With DFT-r2SCAN, we obtain for a (112) slab of InRhS3 in I4_1/amd a surface energy of 0.61 J/m2.

Calculations on AlSbO4 in Pbcn with r2SCAN, at 300 K with vibrations yield a volume at 300 K with vibrations by r2SCAN of 10.00 Å³ per atom.

With r2SCAN+rVV10, we obtain for β-NaFeO2-type MgSnN2 a calculated band gap of 1.58 eV. Experiment gives MgSnN2 (alloy, Fm-3m) a band gap of 2.3 eV.

With r2SCAN, at 300 K with vibrations, we obtain for La8NiRh5 in I-4 a volume at 300 K with vibrations by r2SCAN of 26.14 Å³ per atom.

Calculations on In2GeTe in I-42d (temperature: 300) with Boltzmann equation in r2SCAN+rVV10 yield a mean lattice thermal conductivity in r2SCAN with dispersion forces at 300 K of 5.33 W/(m K), a lattice thermal conductivity in its worst direction at 300 K by the Boltzmann equation in r2SCAN of 4.84 W/(m K), a ratio of the best direction's lattice thermal conductivity to the worst's at 300 K by the Boltzmann equation in r2SCAN of 1.15, a mean width of the phonons, as a share of their frequency, at 300 K by the Boltzmann equation in r2SCAN of 1.04 % and a share of the lattice thermal conductivity that is tunnelling between modes at 300 K by the Boltzmann equation in r2SCAN of 1.89 %.

Calculations on LiCa5BiS2F10 in I4mm with HSE06 with spin-orbit coupling yield a spin splitting at the conduction edge in HSE06 of 244 meV, a linear coefficient of the conduction edge's spin splitting in HSE06 of 3.83 eV Å, a share of Rashba's pattern in the conduction edge's spins in HSE06 of 50 %, a share of the conduction edge's spins on one axis in HSE06 of 100 %, an overall share of the conduction edge's spins on one axis in HSE06 of 50 % and a valley splitting of the valence edge in HSE06 of 0.000 meV.

With DFT-PBEsol, we obtain for Ti2Zn3Al3 in Pmmm a bulk modulus of 115 GPa.

With DFT-r2SCAN, we obtain for ZnBe2Te3 in Cmc21 a bulk modulus of 56 GPa.

Calculations on SrPt3Si in P4mm with DFT-r2SCAN yield a resistivity at 300 K of a square wire 8 nm wide in r2SCAN of 29.2 μΩ cm.

Calculations on ScCoGe in P-62m (double counting: fixed, bands: r2scan, kelvin: 600) with r2SCAN+DMFT at 600 K with a fixed double counting yield a resistivity's change with a tenth of the assumed scattering rate of 74 %.

Calculations on the (21-30) surface of Rh3Sn2Bi in P-62m with DFT-r2SCAN yield a surface energy of 1.37 J/m2.

Calculations on NaGa3N3H in P3m1 with r2SCAN, harmonic yield a lowest optical phonon at Γ (negative if imaginary) by r2SCAN of 29 cm⁻¹, a highest phonon at Γ without the LO shift by r2SCAN of 1721 cm⁻¹, a lowest phonon among the waves that double the cell (negative if imaginary) by r2SCAN of 16 cm⁻¹, a most imaginary phonon (negative, or 0 if there is none) by r2SCAN of 0 cm⁻¹, a top of the phonon spectrum by r2SCAN of 1721 cm⁻¹ and a mean phonon frequency by r2SCAN of 457 cm⁻¹.

Calculations on ZnBe4Te5 in R3m with r2SCAN+rVV10 yield a net magnetic moment of 0.00 μB/atom.

Calculations on Na3PrN in P4/nmm (spin-orbit: if heavy) with DFT-r2SCAN yield a resistivity at 300 K of a square wire 8 nm wide in r2SCAN, with any correction for spin-orbit coupling of 18.5 μΩ cm.

Calculations on a (3-2-12) slab of Hg3IrO6 in R-3 with DFT-r2SCAN yield a work function of 5.97 eV.

With r2SCAN with independent particles and G0W0's gap, at long wavelengths, we obtain for HgSO4 in Cmcm a long-wave birefringence by independent particles of 0.045 and a long-wave refractive index by independent particles of 1.71. In the lab, HgSO4 (Pmn21) shows a refractive index of 1.81 (at 589 nm, middle principal value).